Calculated properties

Compound, Space group, Method, Remark, Calculated band gap Eg [eV], lab value
BiLaS₃, P2₁/m, hybrid DFT (HSE06), -, 1.95, -
Y₂TeS₂, Immm, DFT (r2SCAN), -, 2.23, -
stannum indium sulfide, R3m, evGW0, -, 1.81, In4SnS8 (Fd-3m): band gap = 2.0 eV (approximate)
MgRbBO₃, P2₁3, hybrid DFT (HSE06), -, 6.14, -
SrTi(AsO4)2, C2/m, TASK, -, 3.27, -
Al₂GeSe, I-42d, G0W0 with spin-orbit coupling, -, 2.10, -
MnMg₃Te₄, Pmm2, hybrid DFT (HSE06), -, 3.25, -
Zn₂SrO₃, Immm, DD-r²SCANH with spin-orbit coupling, -, 4.00, -
ScGe₃Te₆, P-1, hybrid DFT (HSE06), -, 0.87, -
HfNF, P2₁/c, DD-r²SCANH with spin-orbit coupling, -, 4.29, -
ErCs₃Te₃, C2/m, hybrid DFT (HSE06), 4f levels left out, 2.90, -
betaII-lithium orthovanadate, -, an optimally tuned hybrid, -, 6.95, "optical gap = 3.87 eV (single crystal, UV-visible transmission edge)"
ZnSnAsP, I212121, DD-RSH-CAM with spin-orbit coupling, -, 1.15, -
Mn₃O₂F₄, P4₂/mnm, hybrid DFT (HSE06), -, 3.06, -
IrVHf, Imma, DFT (r2SCAN), -, 0.00, -
calcite-type indium orthoborate, -, DD-r²SCANH with spin-orbit coupling, -, 6.28, band gap = 5.4 eV (powder)
NiCsI₃, P6₃/mmc, DFT (r2SCAN), -, 1.57, "optical gap = 1.47 eV (powder, diffuse reflectance)"
dysprosium stannate, Fd-3m, r²SCAN0, 4f levels left out, 5.93, -
Ti₂MnZnO₆, R3, hybrid DFT (HSE06), -, 3.30, -
Zn₂Ba₂Sb₃, C2/m, r²SCAN+rVV10, -, 0.00, -
Ni₂BaF₆, Pnma, hybrid DFT (HSE06), -, 6.33, -
distrontium germanide, Fm-3m, DFT (r2SCAN), -, 0.56, -
weberite-type TaY₃O₇, C222₁, DFT (r2SCAN), -, 4.09, -
CdRb₂GeTe₄, I-42m, hybrid DFT (HSE06), -, 1.41, -